Computed values

crystal, symmetry, system, method, remark, result, lab value
InBAsSb, "P4/mmm, No. 123", -, PBEsol, -, atomic volume 20.1 Å3/atom, -
Rb2Sc2Sb2S, "I4/mmm, No. 139", -, PBEsol, -, formation energy from the elements -1.07 eV atom⁻¹, -
Zn2CdHg2Se2Te3, "P1, No. 1", "ordering with Cm symmetry, 46% of pairs unlike", PBEsol, -, relative energy vs. the Cm ordering with 54% heteroatomic pairs 1.037 meV/atom, -
ZnRhTe, F-43m, -, SevenNet-l3i5 (machine-learned potential), -, arithmetic mean of the Voigt and Reuss shear moduli 23.41 GPa; E_VRH 65.62 GPa; c11 135.8 GPa; c12 98.45 GPa; c44 27.23 GPa; Hill-averaged Poisson ratio 0.401, -
CsCuBr3, "I4/mmm, No. 139", -, PBEsol, doubtful: the gap is so narrow that the bands may be crossed or inverted, theoretical energy gap 0.13 eV, "CsCuBr3 (orthorhombic, face-sharing octahedral dimers, C2221): band gap = 1.8 eV (powder, 300 K, diffuse reflectance UV-Vis)"
Ag3TiF7, "R3m, No. 160", -, BEEF-vdW, -, strong-absorption edge at α = 10 × 10⁴ cm⁻¹ 2.547 eV; R(589 nm) 13.95 %; index of refraction at 589 nm 2.189; Im(ñ) at 589 nm 0.066; index of refraction at 193 nm 1.898; Im(ñ) at 193 nm 0.649, -
Ir3Ag2Cu2, "I4mm, No. 107", -, optB88-vdW, -, theoretical energy gap 0.00 eV, -
RhCoCdAl, "F-43m, No. 216", -, PBEsol, -, formation energy from the elements -0.24 eV atom⁻¹, -
Hg4Te2SSe, "Cm, No. 8", -, Stillinger-Weber (force field), -, lowest optical phonon frequency at Γ (imaginary shown as negative) 37.96 cm⁻¹, -
Sr2MgNbO6, "C2/m, No. 12", (001) plane strained biaxially by +3%, r2SCAN, -, unit-cell edge length a 10.09 Å; cell length b 5.820 Å; c 5.644 Å; density 4.852 g cm⁻³; mean distance to the closest neighbouring atom 2.133 Å; shortest Nb–X distance (X in the first shell) 1.988 Å, -
Sc2Ni2Zn, Immm, -1.5% biaxial strain in the (010) plane, PET-OMAD-S (machine-learned potential), -, energy difference ΔE with respect to the unstrained lattice 3.699 meV/atom; mean in-plane stress σ∥ (positive = tensile) -2.593 GPa, -
Ge6SSeTe4, "Cm, No. 8", -, LDA, doubtful: it includes the strain energy of another functional's geometry, formation energy from the elements -0.02 eV atom⁻¹, -
L12 FePd3, -, at 7.5 GPa, HSE06, -, atomic volume 14.0 Å3/atom, -
TiNbRh6In4, "Cmmm, No. 65", -, HSE06, doubtful: it includes the strain energy of another functional's geometry, energy relative to the I4/mmm ordering 3.563 meV/atom, -
NiGe2, Fm-3m, -, PET-OMat-S (machine-learned potential), -, formation energy from the elements -0.17 eV atom⁻¹, -
UGe3, "Pm-3m, No. 221", -, r2SCAN, -, B0 117 GPa, -
anti-CdI2-type Ti2O, -, sheared by +2.25% between the [0001] and [1-100] axes, LDA, -, density of states N(E) averaged over approximately EF ± 0.2 eV 0.363 states/eV per atom; mean Fermi velocity ⟨vF⟩ 3.632 10⁵ m/s; energy difference ΔE with respect to the unstrained lattice 2.005 meV/atom; tangential stress 2.265 GPa, -
CoAu5Al2Bi2, P3m1, -, PBEsol, -, density of states N(E) averaged over approximately EF ± 0.2 eV 0.398 states/eV per atom, -
Al7N2P2As3, Cm, -, r²SCAN+rVV10, -, formation energy from the elements -0.71 eV atom⁻¹, -
MoCu3Co2, "P-6m2, No. 187", -, LAK, doubtful: it includes the strain energy of another functional's geometry, formation energy from the elements 0.25 eV atom⁻¹, -
TiPt, "R-3m, No. 166", -, RPA@r²SCAN, -, ΔE relative to Pmma 396.6 meV/atom, -
cubic perovskite SrNbO3, -, (001) plane strained biaxially by -1%, r2SCAN, -, density 5.839 g cm⁻³; mean distance to the closest neighbouring atom 2.171 Å; shortest O–X distance (X in the first shell) 1.999 Å; d_max from O to its first coordination shell 2.033 Å; out-of-plane strain normal to (001) 0.652 %, -
Cr2S3Se, P3m1, -, r²SCAN+rVV10, -, theoretical energy gap 0.22 eV, -
Co2Sn3, "P-4c2, No. 116", -, r2SCAN, doubtful, spin polarisation in the vicinity of the Fermi level -28.16 %; largest on-site spin moment 1.054 μ_B, -
RhPtCuAl6, "P4mm, No. 99", -, LDA, -, density of states N(E) averaged over approximately EF ± 0.2 eV 0.437 states/eV per atom, -
NaBe4As3, R-3m, -, SevenNet-l3i5 (machine-learned potential), -, B0 64 GPa, -
Pb4MgSe2Te3, "I4mm, No. 107", -, r2SCAN, -, atomic volume 31.3 Å3/atom, -
Nb2Cu3Ir, P63/mmc, -, MACE-MPA-0 (machine-learned potential), -, atomic volume 14.3 Å3/atom, -
L10 RhMn, "P4/mmm, No. 123", -, LDA, -, density of states N(E) averaged over approximately EF ± 0.4 eV 1.139 states/eV per atom; largest on-site spin moment 1.669 μ_B, "ordered moment = 2.3 μB (tetragonal CuAu (L1_0) type, for Mn, 77 K, neutron diffraction)"
CuAgZnBr4, P1, P1 order with 67% unlike pairs, r2SCAN, -, formation energy from the elements -0.75 eV atom⁻¹, -
TaMo7, "Immm, No. 71", -, PET-MAD-S 1.6 (machine-learned potential), -, atomic volume 16.0 Å3/atom, -
Co3Ag4Cu, "P2/m, No. 10", "(001)-plane biaxial strain: +1.5%, cell clamped out of plane", PBEsol, -, density of states N(E) averaged over approximately EF ± 0.2 eV 0.937 states/eV per atom; spin polarisation in the vicinity of the Fermi level -64.08 %; largest on-site spin moment 1.786 μ_B; energy difference ΔE with respect to the unstrained lattice 6.263 meV/atom; mean in-plane stress σ∥ (positive = tensile) 4.671 GPa, -